Relaxed structures from a DFT study of interstitial P in Si2CN4 (Aea2)

They can include metastable forms and reference structures, such as a clean host or a free molecule. Learned potentials proposed many of the starting structures, and made any amorphous part.

A periodic cell (C12N48PSi24, atomic moments summing to 0.5 μB), relaxed in r2SCAN with forces of up to 0.25 eV/Å left:
85
Lattice="10.9346 0 0 5.4673 -6.963 -7.2743 5.4673 6.963 -7.2743" pbc="T T T"
P 12.972 -0.013 -14.29
C 16.386 0.038 -14.297
N 19.278 -1.22 -11.865
C 19.092 -0.033 -11.906
N 18.898 1.156 -11.875
C 13.685 0.037 -11.677
N 13.877 -1.156 -11.566
N 13.521 1.239 -11.648
Si 13.101 -4.151 -9.691
Si 7.67 -4.117 -9.712
Si 10.373 -2.804 -9.693
Si 15.865 -2.831 -9.662
Si 11.411 2.83 -9.681
Si 16.896 2.827 -9.671
Si 14.142 4.142 -9.679
Si 8.715 4.157 -9.736
N 10.787 -1.181 -9.469
C 10.871 0.021 -9.477
N 16.298 -1.219 -9.362
C 16.439 -0.018 -9.403
N 10.951 1.224 -9.43
N 16.593 1.181 -9.381
N 17.078 -3.853 -8.935
N 11.586 -3.776 -8.939
N 14.336 -3.198 -8.939
N 8.849 -3.119 -8.927
N 12.934 3.142 -8.934
N 7.475 3.263 -8.935
N 10.21 3.83 -8.931
N 15.658 3.784 -8.939
Si 6.04 -4.209 -7.253
Si 11.412 -4.113 -7.262
Si 14.192 -2.879 -7.261
Si 13.065 2.752 -7.261
Si 7.637 2.924 -7.251
Si 10.378 4.191 -7.252
Si 15.758 4.193 -7.264
Si 8.71 -2.74 -7.247
N 15.708 5.897 -7.09
N 6.067 -5.928 -6.955
N 10.975 -5.721 -6.976
N 13.931 -1.238 -6.957
N 8.333 -1.105 -6.998
C 13.634 -0.069 -7.02
C 8.178 0.094 -7.016
N 13.337 1.099 -7.024
N 8.024 1.293 -6.977
N 10.844 5.797 -7.007
C 5.774 6.659 -7.04
N 12.937 -3.8 -6.52
N 7.522 -3.746 -6.484
N 15.688 -3.34 -6.519
N 10.233 -3.098 -6.506
N 11.551 3.159 -6.519
N 6.125 3.308 -6.51
N 14.299 3.671 -6.501
N 8.841 3.92 -6.485
Si 4.913 -2.86 -4.869
Si 5.961 2.832 -4.859
Si 14.154 4.116 -4.854
Si 13.098 -4.18 -4.848
Si 7.666 -4.119 -4.8
Si 10.392 -2.793 -4.816
Si 11.413 2.828 -4.836
Si 8.707 4.2 -4.779
N 5.27 -1.211 -4.733
C 5.446 -0.016 -4.736
N 5.621 1.179 -4.703
C 10.92 0.011 -4.564
N 10.806 -1.187 -4.516
N 11.04 1.21 -4.542
N 6.14 -3.766 -4.076
N 11.592 -3.8 -4.082
N 3.412 -3.244 -4.111
N 8.872 -3.137 -4.082
N 7.474 3.193 -4.093
N 12.916 3.21 -4.093
N 4.728 3.756 -4.082
N 10.221 3.797 -4.066
N 2.925 -1.152 -2.444
C 2.823 0.047 -2.435
N 2.736 1.248 -2.352
N 8.211 -1.215 -2.183
C 8.109 -0.015 -2.187
N 7.986 1.185 -2.146

A periodic cell (C12N48PSi24, charge -2, atomic moments summing to 0.5 μB), relaxed in r2SCAN with forces of up to 0.15 eV/Å left:
85
Lattice="10.9346 0 0 5.4673 -6.963 -7.2743 5.4673 6.963 -7.2743" pbc="T T T"
C 10.949 0.007 -14.318
C 16.436 -0.043 -14.341
N 13.891 -1.17 -11.851
N 19.315 -1.224 -11.856
C 13.701 0.019 -11.923
C 19.131 -0.034 -11.889
N 13.523 1.212 -11.94
N 18.943 1.158 -11.87
Si 7.676 -4.138 -9.682
Si 13.136 -4.13 -9.717
Si 10.41 -2.846 -9.728
Si 15.862 -2.821 -9.737
N 16.24 -1.18 -9.733
Si 11.456 2.805 -9.705
Si 16.922 2.826 -9.7
Si 8.71 4.13 -9.69
Si 14.192 4.159 -9.695
N 10.854 -1.22 -9.579
C 16.348 0.016 -9.648
C 10.98 -0.025 -9.512
N 16.444 1.213 -9.546
N 11.143 1.169 -9.425
N 8.895 -3.163 -8.953
N 14.354 -3.148 -8.954
N 11.63 -3.788 -8.942
N 17.084 -3.75 -8.946
N 7.497 3.147 -8.946
N 12.972 3.186 -8.948
N 10.229 3.755 -8.944
N 15.71 3.807 -8.945
Si 11.451 -4.169 -7.277
Si 5.998 -4.106 -7.261
Si 14.184 -2.841 -7.264
Si 8.743 -2.688 -7.27
Si 7.688 2.732 -7.253
Si 13.131 2.802 -7.278
Si 10.386 4.11 -7.271
Si 15.883 4.132 -7.255
N 11.101 -5.809 -7.055
N 8.701 -1.056 -7.06
N 5.699 -5.769 -7.042
N 13.735 -1.228 -6.991
C 13.635 -0.027 -7.042
N 8.288 1.222 -6.977
N 13.518 1.173 -7.042
N 10.85 5.721 -7.012
N 5.265 5.783 -6.991
C 7.895 -0.029 -6.919
P 6.075 -0.331 -6.759
N 12.972 -3.828 -6.526
N 7.503 -3.709 -6.529
N 10.235 -3.237 -6.516
N 15.672 -3.219 -6.495
N 11.611 3.133 -6.528
N 6.15 3.159 -6.522
N 8.855 3.844 -6.544
N 14.345 3.773 -6.529
C 5.666 -0.071 -4.968
Si 7.653 -4.115 -4.868
Si 10.396 -2.842 -4.862
Si 11.458 2.777 -4.854
Si 8.718 4.144 -4.868
Si 13.136 -4.163 -4.842
Si 4.938 -2.742 -4.813
Si 6.001 2.686 -4.845
Si 14.207 4.101 -4.844
N 10.8 -1.23 -4.571
C 10.955 -0.038 -4.612
N 11.142 1.151 -4.56
N 5.231 -1.17 -4.376
N 5.723 1.115 -4.415
N 6.141 -3.81 -4.101
N 11.618 -3.794 -4.105
N 3.409 -3.205 -4.086
N 8.882 -3.177 -4.092
N 7.499 3.218 -4.099
N 12.964 3.165 -4.093
N 4.775 3.72 -4.116
N 10.221 3.716 -4.119
N 8.349 -1.176 -2.164
C 2.702 -0.012 -2.167
C 8.222 0.024 -2.195
N 2.829 -1.211 -2.11
N 2.542 1.186 -2.144
N 8.127 1.225 -2.147

A periodic cell (C12N48PSi24, charge +1), relaxed in r2SCAN with forces of up to 0.20 eV/Å left:
85
Lattice="10.9346 0 0 5.4673 -6.963 -7.2743 5.4673 6.963 -7.2743" pbc="T T T"
C 10.909 -0.052 -14.302
C 16.352 0.094 -14.304
N 19.314 -1.207 -12.066
C 19.134 -0.016 -12.001
N 13.753 -1.199 -11.851
N 18.942 1.175 -11.906
C 13.666 0.001 -11.844
N 13.585 1.203 -11.764
N 10.811 -1.086 -9.897
Si 7.705 -4.088 -9.681
Si 13.123 -4.13 -9.683
Si 15.888 -2.794 -9.674
Si 10.424 -2.743 -9.75
Si 16.937 2.839 -9.705
Si 11.443 2.877 -9.694
Si 8.723 4.201 -9.712
Si 14.195 4.173 -9.69
N 16.251 -1.174 -9.382
C 16.426 0.018 -9.436
N 16.591 1.212 -9.414
C 10.991 -0.104 -9.152
N 11.029 1.238 -9.175
N 7.512 3.234 -8.958
N 15.706 3.789 -8.953
N 17.106 -3.781 -8.938
N 11.63 -3.682 -8.936
N 14.365 -3.172 -8.94
N 8.904 -3.067 -8.95
N 12.973 3.172 -8.945
N 10.246 3.855 -8.94
P 11.031 0.708 -7.511
Si 6.032 -4.201 -7.275
Si 11.441 -4.056 -7.271
Si 14.253 -2.878 -7.267
Si 8.706 -2.779 -7.257
Si 7.681 2.841 -7.294
Si 13.074 2.852 -7.273
Si 15.879 4.094 -7.273
Si 10.377 4.239 -7.257
N 12.887 1.026 -7.162
C 13.522 -0.066 -7.105
N 8.078 1.204 -7.117
N 5.649 -5.827 -7.04
N 11.037 -5.674 -7.012
N 13.989 -1.147 -7.012
C 8.104 0 -7.039
N 16.155 5.726 -6.962
N 10.726 5.861 -6.99
N 8.186 -1.199 -6.918
N 7.544 -3.837 -6.52
N 12.968 -3.714 -6.514
N 15.74 -3.233 -6.514
N 10.248 -3.057 -6.515
N 6.173 3.149 -6.527
N 11.612 3.28 -6.487
N 14.387 3.599 -6.52
N 8.884 3.804 -6.513
Si 6.009 2.775 -4.852
Si 14.216 4.112 -4.869
Si 7.693 -4.168 -4.834
Si 13.124 -4.15 -4.845
Si 4.947 -2.861 -4.841
Si 10.392 -2.759 -4.823
Si 11.456 2.886 -4.8
Si 8.71 4.156 -4.833
N 5.366 -1.256 -4.562
C 5.521 -0.06 -4.625
N 5.674 1.133 -4.64
N 10.768 -1.134 -4.505
C 10.927 0.061 -4.506
N 11.1 1.257 -4.49
N 6.145 -3.861 -4.096
N 11.61 -3.76 -4.106
N 3.424 -3.191 -4.099
N 8.868 -3.134 -4.094
N 7.52 3.148 -4.093
N 12.977 3.223 -4.079
N 4.764 3.702 -4.11
N 10.235 3.845 -4.078
N 2.884 -1.135 -2.215
C 2.782 0.067 -2.203
N 8.322 -1.184 -2.098
C 8.154 0.012 -2.129
N 7.974 1.203 -2.093
N 2.685 1.268 -2.138

A periodic cell (C12N48PSi24, atomic moments summing to 0.6 μB), relaxed in r2SCAN with forces of up to 0.27 eV/Å left:
85
Lattice="10.9346 0 0 5.4673 -6.963 -7.2743 5.4673 6.963 -7.2743" pbc="T T T"
C 16.4 -0.078 -14.309
C 10.937 0.073 -14.302
N 13.859 -1.216 -12.037
C 13.679 -0.022 -12.026
N 13.5 1.172 -11.978
C 19.14 -0.007 -11.855
N 19.253 -1.206 -11.819
N 19.019 1.192 -11.824
Si 7.69 -4.156 -9.688
Si 13.167 -4.148 -9.699
Si 10.439 -2.835 -9.695
Si 15.879 -2.831 -9.74
Si 11.487 2.801 -9.705
Si 16.921 2.826 -9.715
Si 8.729 4.122 -9.682
Si 14.21 4.144 -9.708
N 16.232 -1.182 -9.642
C 16.333 0.017 -9.647
N 16.43 1.217 -9.559
N 10.892 -1.225 -9.479
C 11.004 -0.026 -9.477
N 11.132 1.174 -9.428
N 17.106 -3.752 -8.952
N 8.919 -3.185 -8.957
N 14.375 -3.152 -8.954
N 13.001 3.17 -8.95
N 10.253 3.756 -8.956
N 11.647 -3.829 -8.948
N 7.519 3.093 -8.949
N 15.735 3.826 -8.946
Si 11.502 -4.216 -7.278
Si 6.013 -4.067 -7.267
Si 8.809 -2.786 -7.283
Si 14.195 -2.809 -7.274
Si 7.605 2.753 -7.268
Si 13.166 2.822 -7.274
Si 10.399 4.069 -7.277
Si 15.873 4.205 -7.266
N 8.798 -1.075 -7.115
N 11.195 -5.863 -7.04
N 5.648 -5.697 -6.978
N 13.735 -1.203 -7.002
C 7.809 -0.315 -6.987
C 13.655 0.001 -7.041
N 7.496 1.009 -6.952
N 13.594 1.205 -7.015
N 10.667 5.708 -6.967
N 5.29 5.841 -7.017
P 6.057 0.008 -6.811
N 13.02 -3.834 -6.531
N 7.521 -3.675 -6.521
N 10.28 -3.272 -6.517
N 15.73 -3.087 -6.52
N 11.643 3.139 -6.533
N 6.134 3.217 -6.5
N 8.904 3.597 -6.53
N 14.357 3.828 -6.528
Si 7.686 -4.139 -4.867
Si 10.433 -2.86 -4.862
Si 11.485 2.774 -4.858
Si 8.738 4.096 -4.881
Si 13.176 -4.152 -4.846
Si 4.958 -2.773 -4.818
C 5.562 0.017 -4.77
Si 5.987 2.826 -4.815
Si 14.19 4.144 -4.839
N 10.78 -1.232 -4.613
C 10.952 -0.041 -4.64
N 11.122 1.151 -4.597
N 5.283 -1.158 -4.421
N 5.642 1.216 -4.396
N 6.171 -3.794 -4.106
N 11.663 -3.785 -4.102
N 3.437 -3.167 -4.089
N 8.922 -3.21 -4.098
N 12.994 3.139 -4.098
N 7.512 3.195 -4.089
N 10.247 3.733 -4.126
N 4.774 3.807 -4.097
N 8.349 -1.195 -2.196
C 8.244 0.006 -2.214
N 8.149 1.207 -2.172
N 2.825 -1.234 -2.094
C 2.696 -0.032 -2.148
N 2.547 1.166 -2.132

A periodic cell (C12N48PSi24, charge +3), relaxed in r2SCAN with forces of up to 0.22 eV/Å left:
85
Lattice="10.9346 0 0 5.4673 -6.963 -7.2743 5.4673 6.963 -7.2743" pbc="T T T"
C 10.928 -0.027 -14.3
C 16.526 -0.043 -14.279
N 19.304 -1.192 -11.948
C 13.655 0.011 -11.85
C 19.154 0.005 -11.941
N 19.017 1.201 -11.873
N 13.752 -1.189 -11.802
N 13.55 1.211 -11.81
Si 7.675 -4.097 -9.702
Si 13.111 -4.137 -9.719
Si 10.375 -2.825 -9.739
Si 15.865 -2.789 -9.696
Si 16.927 2.815 -9.698
Si 11.45 2.933 -9.7
Si 8.684 4.22 -9.737
Si 14.211 4.204 -9.722
N 10.742 -1.063 -9.618
N 16.227 -1.18 -9.404
C 16.408 0.012 -9.421
C 10.885 0.082 -9.389
N 16.578 1.203 -9.352
N 17.081 -3.786 -8.973
N 14.34 -3.174 -8.97
N 8.865 -3.064 -8.964
N 11.056 1.282 -8.965
N 7.507 3.223 -8.971
N 12.984 3.196 -8.965
N 15.703 3.801 -8.964
N 10.224 3.876 -8.974
N 11.606 -3.702 -8.948
Si 6.011 -4.179 -7.297
Si 11.435 -4.142 -7.285
Si 14.226 -2.932 -7.292
Si 8.703 -2.78 -7.261
Si 13.186 2.849 -7.332
Si 7.665 2.852 -7.304
Si 15.888 4.143 -7.292
Si 10.32 4.248 -7.309
N 11.105 -5.808 -7.065
C 13.523 -0.077 -7.077
N 12.965 1.074 -7.066
P 11.155 1.157 -7.116
N 8.244 1.268 -7.056
N 5.689 -5.808 -7.044
N 13.919 -1.177 -7.039
N 8.332 -1.145 -6.961
C 8.226 0.049 -7.036
N 11.036 5.699 -6.89
N 5.227 5.754 -6.942
N 11.481 2.908 -6.645
N 7.503 -3.775 -6.527
N 12.951 -3.766 -6.531
N 10.229 -3.162 -6.53
N 15.712 -3.228 -6.532
N 6.146 3.144 -6.545
N 14.358 3.695 -6.522
N 8.851 3.875 -6.543
Si 7.666 -4.156 -4.854
Si 4.925 -2.839 -4.861
Si 5.994 2.78 -4.867
Si 14.196 4.151 -4.857
Si 13.122 -4.151 -4.848
Si 10.383 -2.857 -4.843
Si 8.692 4.18 -4.849
Si 11.421 2.797 -4.745
N 5.384 -1.24 -4.608
C 5.495 -0.039 -4.633
N 5.6 1.163 -4.611
N 11.075 1.171 -4.56
N 10.793 -1.223 -4.518
C 10.924 -0.038 -4.491
N 6.111 -3.87 -4.099
N 11.596 -3.827 -4.109
N 3.392 -3.14 -4.125
N 8.855 -3.146 -4.11
N 7.505 3.16 -4.123
N 12.954 3.197 -4.131
N 4.772 3.777 -4.121
N 10.23 3.82 -4.118
N 2.869 -1.127 -2.164
C 8.146 0.021 -2.156
C 2.77 0.074 -2.197
N 2.681 1.276 -2.171
N 8.322 -1.172 -2.128
N 7.96 1.21 -2.116

A periodic cell (C12N48PSi24, charge +2, atomic moments summing to 0.6 μB), relaxed in r2SCAN with forces of up to 0.25 eV/Å left:
85
Lattice="10.9346 0 0 5.4673 -6.963 -7.2743 5.4673 6.963 -7.2743" pbc="T T T"
C 10.927 -0.046 -14.285
C 16.366 0.107 -14.319
N 19.319 -1.206 -11.984
C 19.138 -0.012 -11.984
N 18.969 1.183 -11.935
N 13.735 -1.208 -11.786
C 13.675 -0.005 -11.837
N 13.603 1.198 -11.801
Si 10.372 -2.874 -9.762
N 10.726 -1.145 -9.841
Si 7.673 -4.119 -9.689
Si 13.124 -4.129 -9.687
Si 15.88 -2.795 -9.673
Si 16.935 2.827 -9.695
Si 11.465 2.887 -9.686
Si 8.723 4.185 -9.709
Si 14.207 4.191 -9.689
C 10.917 -0.008 -9.612
N 16.258 -1.183 -9.384
C 16.425 0.01 -9.43
N 16.585 1.204 -9.395
N 11.097 1.166 -9.148
N 7.518 3.214 -8.959
N 17.089 -3.796 -8.941
N 11.626 -3.665 -8.929
N 14.351 -3.158 -8.939
N 8.884 -3.109 -8.946
N 12.983 3.182 -8.945
N 10.245 3.817 -8.935
N 15.713 3.797 -8.95
P 11.121 0.797 -7.355
Si 6.022 -4.195 -7.271
Si 11.433 -4.042 -7.256
Si 14.25 -2.873 -7.267
Si 8.698 -2.777 -7.252
Si 7.688 2.845 -7.29
Si 13.093 2.905 -7.273
Si 15.894 4.11 -7.272
Si 10.368 4.262 -7.263
C 8.143 0.021 -7.052
C 13.522 -0.035 -7.08
N 12.9 1.082 -7.104
N 8.162 1.231 -7.063
N 5.67 -5.822 -7.02
N 11.033 -5.66 -7.016
N 8.197 -1.181 -6.995
N 13.98 -1.117 -7.022
N 10.764 5.87 -7.016
N 5.24 5.732 -6.935
N 7.529 -3.814 -6.514
N 12.959 -3.69 -6.512
N 15.731 -3.226 -6.51
N 10.24 -3.042 -6.506
N 6.17 3.134 -6.532
N 11.607 3.287 -6.501
N 14.388 3.649 -6.517
N 8.876 3.84 -6.517
Si 6.013 2.747 -4.864
Si 14.199 4.117 -4.863
Si 7.697 -4.171 -4.837
Si 13.121 -4.142 -4.848
Si 4.95 -2.871 -4.834
Si 10.389 -2.773 -4.808
Si 11.44 2.886 -4.809
Si 8.703 4.159 -4.83
N 11.066 1.235 -4.652
N 5.413 -1.278 -4.561
C 5.532 -0.079 -4.616
N 5.65 1.12 -4.62
C 10.909 0.039 -4.516
N 10.764 -1.151 -4.427
N 6.138 -3.9 -4.089
N 11.608 -3.778 -4.1
N 3.422 -3.187 -4.098
N 8.861 -3.136 -4.087
N 7.513 3.14 -4.098
N 12.962 3.204 -4.09
N 4.761 3.691 -4.127
N 10.227 3.831 -4.075
N 2.914 -1.154 -2.175
C 2.777 0.044 -2.195
N 2.648 1.242 -2.162
N 8.326 -1.173 -2.092
C 8.146 0.021 -2.117
N 7.952 1.211 -2.072

A periodic cell (C24N96PSi48, charge -3), relaxed in r2SCAN:
169
Lattice="0 -13.9259 0 0 0 -14.5487 10.9346 -6.963 -7.2743" pbc="T T T"
N 10.913 -19.631 -21.603
N 10.264 -17.033 -21.087
Si 7.692 -18.08 -19.401
Si 10.436 -16.733 -19.416
Si 8.723 -9.777 -19.401
C 10.932 -13.896 -19.168
N 10.778 -15.093 -19.105
N 8.279 -8.178 -19.071
C 8.183 -6.977 -19.146
N 8.046 -5.779 -19.116
N 8.907 -17.101 -18.655
N 7.509 -10.767 -18.65
N 10.234 -10.13 -18.636
Si 8.752 -16.762 -16.98
Si 7.663 -11.123 -16.979
Si 4.939 -9.777 -16.97
Si 10.403 -9.789 -16.967
Si 5.992 -4.132 -16.975
N 8.382 -15.134 -16.694
C 8.215 -13.941 -16.736
N 8.056 -12.746 -16.712
N 5.405 -8.165 -16.728
N 10.764 -8.167 -16.666
C 5.519 -6.965 -16.743
N 5.647 -5.767 -16.701
N 7.527 -17.72 -16.231
N 10.264 -17.123 -16.226
N 6.149 -10.774 -16.227
N 8.886 -10.164 -16.221
N 3.421 -10.057 -16.241
N 4.79 -3.166 -16.229
C 2.648 -13.915 -16.081
Si 7.687 -18.09 -14.559
Si 5.986 -11.154 -14.553
Si 0.524 -11.138 -14.575
Si 3.268 -9.734 -14.557
Si 2.163 -4.085 -14.562
Si 4.938 -16.805 -14.544
Si 10.418 -16.77 -14.55
Si 8.727 -9.813 -14.547
P 2.036 -14.587 -14.364
C 2.715 -6.92 -14.356
N 2.332 -5.778 -14.386
N 10.789 -15.136 -14.291
C 5.488 -13.984 -14.301
C 0.279 -13.936 -14.33
N 5.69 -12.794 -14.294
N 8.359 -8.185 -14.281
N 3.099 -8.066 -14.279
C 8.221 -6.988 -14.325
N 8.086 -5.791 -14.31
N 5.322 -15.177 -14.246
N 6.189 -17.747 -13.798
N 8.903 -17.126 -13.806
N 7.509 -10.776 -13.802
N 2.015 -10.616 -13.818
N 4.78 -10.183 -13.805
N 10.245 -10.163 -13.799
N 0.662 -3.681 -13.802
N 3.502 -3.369 -13.758
C 2.627 -13.997 -12.542
Si 2.203 -11.214 -12.204
Si 8.733 -16.766 -12.13
Si 7.666 -11.123 -12.124
Si 4.915 -9.832 -12.13
Si 10.396 -9.778 -12.125
Si 5.993 -4.172 -12.12
Si 0.532 -4.097 -12.149
Si 3.263 -2.76 -12.144
N 2.551 -12.807 -12.026
N 2.974 -15.077 -11.876
N 8.327 -15.142 -11.89
C 8.184 -13.946 -11.905
N 8.041 -12.75 -11.865
N 5.305 -8.2 -11.863
N 10.722 -8.139 -11.9
C 5.47 -7.006 -11.896
C 10.904 -6.948 -11.89
N 5.642 -5.811 -11.869
N 0.144 -5.735 -11.887
N 7.522 -17.738 -11.376
N 10.253 -17.067 -11.383
N 6.158 -10.769 -11.37
N 0.704 -10.75 -11.385
N 3.415 -10.205 -11.386
N 8.89 -10.168 -11.378
N 2.042 -3.77 -11.375
N 4.784 -3.206 -11.367
Si 7.682 -18.065 -9.69
Si 4.931 -16.752 -9.708
Si 10.409 -16.692 -9.699
Si 0.549 -11.125 -9.727
Si 5.998 -11.122 -9.693
Si 3.259 -9.819 -9.73
Si 8.717 -9.762 -9.703
Si 2.201 -4.147 -9.72
N 8.211 -8.158 -9.57
N 10.697 -15.032 -9.483
C 10.881 -13.838 -9.486
N 2.888 -8.179 -9.478
C 2.725 -6.983 -9.501
C 8.152 -6.957 -9.494
N 2.561 -5.788 -9.461
C 0.004 -0.011 -9.451
N 5.323 -15.135 -9.397
C 5.463 -13.94 -9.448
N 0.156 -12.743 -9.421
N 5.629 -12.745 -9.416
N 8.048 -5.76 -9.404
N 8.882 -17.068 -8.963
N 4.772 -10.152 -8.951
N 6.158 -17.714 -8.948
N 2.045 -10.757 -8.938
N 7.513 -10.753 -8.948
N 10.231 -10.048 -8.947
N 0.69 -3.798 -8.941
N 3.428 -3.211 -8.939
Si 8.751 -16.745 -7.273
Si 2.206 -11.114 -7.265
Si 7.674 -11.105 -7.268
Si 4.926 -9.789 -7.275
Si 10.375 -9.582 -7.252
Si 0.547 -4.151 -7.264
Si 6.013 -4.145 -7.274
Si 3.273 -2.837 -7.27
N 2.9 -15.132 -7.017
N 8.299 -15.132 -7.008
C 2.744 -13.937 -7.043
C 8.153 -13.937 -7.041
N 2.588 -12.742 -7.012
N 7.993 -12.743 -7.014
N 5.291 -8.158 -7.024
N 10.307 -7.938 -7.017
C 0.018 -6.979 -7.041
C 5.463 -6.965 -7.047
N 0.179 -5.784 -7.007
N 5.622 -5.771 -7.012
N 7.525 -17.718 -6.526
N 0.697 -10.759 -6.506
N 6.146 -10.747 -6.526
N 8.88 -10.168 -6.508
N 3.416 -10.139 -6.513
N 2.053 -3.79 -6.504
N 4.784 -3.194 -6.519
Si 5.99 -11.109 -4.85
Si 4.945 -16.742 -4.841
Si 0.548 -11.097 -4.813
Si 3.255 -9.79 -4.824
Si 2.221 -4.105 -4.806
N 5.405 -15.129 -4.651
C 5.484 -13.928 -4.634
N 0.121 -12.717 -4.575
N 5.598 -12.728 -4.586
N 2.884 -8.146 -4.589
C 2.734 -6.948 -4.601
N 2.582 -5.75 -4.565
N 6.169 -17.721 -4.105
N 2.062 -10.769 -4.076
N 4.789 -10.123 -4.104
N 0.693 -3.743 -4.092
N 3.435 -3.128 -4.082
Si 2.218 -11.161 -2.351
Si 0.529 -4.05 -2.397
Si 3.262 -2.621 -2.395
N 3.048 -14.909 -2.305
N 0.114 -5.681 -2.172
N 2.564 -12.669 -1.864
N 0.689 -10.654 -1.691
N 2.05 -3.696 -1.686

A periodic cell (C24N96PSi48, charge -1), relaxed in r2SCAN:
169
Lattice="0 -13.9259 0 0 0 -14.5487 10.9346 -6.963 -7.2743" pbc="T T T"
N 10.782 -8.138 -21.568
C 10.894 -6.937 -21.627
N 10.237 -17.063 -21.083
Si 7.673 -18.034 -19.403
Si 10.392 -16.683 -19.409
Si 8.725 -9.748 -19.429
N 10.741 -15.045 -19.162
N 8.348 -8.121 -19.156
C 8.206 -6.924 -19.167
N 8.062 -5.728 -19.114
N 8.875 -17.046 -18.654
N 7.511 -10.715 -18.676
N 10.233 -10.101 -18.665
Si 8.72 -16.71 -16.972
Si 7.675 -11.071 -17.005
Si 4.921 -9.768 -16.993
Si 10.407 -9.753 -16.986
Si 6.002 -4.138 -16.99
C 10.917 -20.857 -16.752
C 5.463 -6.954 -16.762
N 8.346 -15.088 -16.683
C 8.197 -13.893 -16.747
N 8.05 -12.698 -16.749
N 5.268 -8.141 -16.731
N 10.777 -8.129 -16.718
N 5.657 -5.766 -16.732
N 6.17 -10.693 -16.255
N 7.507 -17.691 -16.228
N 10.232 -17.071 -16.223
N 3.415 -10.137 -16.228
N 8.892 -10.12 -16.238
N 4.761 -3.218 -16.233
Si 7.663 -18.079 -14.557
Si 4.951 -16.766 -14.565
Si 0.504 -11.086 -14.565
Si 6.002 -11.115 -14.598
Si 8.726 -9.791 -14.556
Si 10.394 -16.741 -14.544
C 5.534 -13.957 -14.504
N 5.649 -12.76 -14.528
Si 3.255 -9.794 -14.542
Si 2.211 -4.121 -14.54
N 5.425 -15.155 -14.436
N 0.057 -12.701 -14.369
N 10.76 -15.117 -14.257
C 10.926 -13.924 -14.317
N 8.339 -8.17 -14.279
N 2.921 -8.147 -14.278
C 2.759 -6.95 -14.302
C 8.199 -6.974 -14.33
N 2.604 -5.751 -14.27
N 8.059 -5.777 -14.322
N 6.143 -17.756 -13.797
N 8.878 -17.114 -13.802
N 2.021 -10.756 -13.811
N 7.508 -10.773 -13.819
N 4.769 -10.201 -13.811
N 10.243 -10.146 -13.809
N 0.686 -3.757 -13.817
N 3.424 -3.121 -13.796
Si 8.716 -16.773 -12.123
Si 2.139 -11.192 -12.134
Si 7.677 -11.142 -12.138
Si 4.936 -9.883 -12.123
Si 10.395 -9.788 -12.13
Si 6 -4.216 -12.114
Si 0.543 -4.071 -12.136
Si 3.342 -2.753 -12.103
N 2.16 -12.888 -11.956
C 8.24 -13.951 -11.908
N 8.157 -12.748 -11.915
N 5.291 -8.246 -11.86
N 10.768 -8.161 -11.871
C 5.481 -7.054 -11.902
C 10.929 -6.967 -11.898
C 0.02 -6.895 -11.897
N 5.674 -5.863 -11.892
N 8.335 -15.152 -11.848
N 3.424 -14.978 -11.753
C 3.153 -13.652 -11.788
N 0.239 -5.71 -11.847
P 4.918 -13.938 -11.594
N 7.523 -17.767 -11.379
N 10.243 -17.106 -11.385
N 6.159 -10.847 -11.386
N 0.663 -10.679 -11.373
N 3.423 -10.277 -11.391
N 8.876 -10.143 -11.391
N 2.035 -3.628 -11.38
N 4.801 -3.265 -11.348
C 5.285 -13.957 -9.771
Si 7.662 -18.087 -9.69
Si 4.952 -16.706 -9.665
Si 10.39 -16.737 -9.713
Si 5.974 -11.25 -9.682
Si 0.508 -11.076 -9.711
Si 3.271 -9.822 -9.735
Si 8.706 -9.799 -9.71
Si 2.207 -4.126 -9.728
N 2.891 -8.173 -9.568
C 2.717 -6.979 -9.603
N 2.534 -5.785 -9.601
N 10.758 -15.109 -9.459
C 10.926 -13.916 -9.473
C 8.207 -6.973 -9.458
N 0.108 -12.696 -9.436
N 8.346 -8.17 -9.442
N 8.074 -5.777 -9.411
N 5.28 -15.137 -9.209
N 5.664 -12.818 -9.248
N 8.882 -17.1 -8.959
N 7.506 -10.774 -8.967
N 2.028 -10.742 -8.961
N 4.78 -10.163 -8.979
N 10.238 -10.131 -8.968
N 0.685 -3.775 -8.969
N 6.152 -17.752 -8.949
N 3.427 -3.231 -8.937
Si 8.716 -16.72 -7.288
Si 2.196 -11.12 -7.293
Si 7.663 -11.11 -7.294
Si 4.928 -9.794 -7.312
Si 10.394 -9.758 -7.296
Si 0.535 -4.139 -7.291
Si 5.997 -4.147 -7.276
Si 3.268 -2.822 -7.286
N 2.841 -15.138 -6.993
N 8.35 -15.099 -7.016
C 2.714 -13.941 -7.046
C 8.204 -13.903 -7.024
N 2.559 -12.744 -7.024
N 5.277 -8.159 -7.039
C 5.46 -6.967 -7.04
N 0.159 -5.768 -7.042
N 5.639 -5.776 -6.975
N 8.095 -12.705 -6.945
N 8.879 -10.111 -6.552
N 7.511 -17.696 -6.528
N 0.681 -10.752 -6.534
N 6.154 -10.729 -6.537
N 3.414 -10.151 -6.545
N 2.042 -3.792 -6.531
N 4.771 -3.194 -6.518
Si 4.927 -16.733 -4.859
Si 0.527 -11.11 -4.858
Si 5.997 -11.093 -4.871
Si 3.259 -9.785 -4.874
Si 2.198 -4.143 -4.858
N 5.29 -15.105 -4.584
C 5.462 -13.912 -4.622
N 0.154 -12.735 -4.589
N 5.634 -12.719 -4.586
N 2.876 -8.16 -4.608
C 2.724 -6.965 -4.627
N 2.571 -5.77 -4.583
N 6.153 -17.691 -4.108
N 2.044 -10.749 -4.112
N 4.771 -10.135 -4.117
N 0.684 -3.787 -4.104
N 3.413 -3.172 -4.106
Si 2.195 -11.099 -2.432
Si 0.526 -4.135 -2.425
Si 3.26 -2.819 -2.43
N 2.904 -15.115 -2.161
C 2.73 -13.922 -2.194
N 2.557 -12.729 -2.169
N 0.166 -5.762 -2.154
N 0.684 -10.723 -1.69
N 2.041 -3.775 -1.673
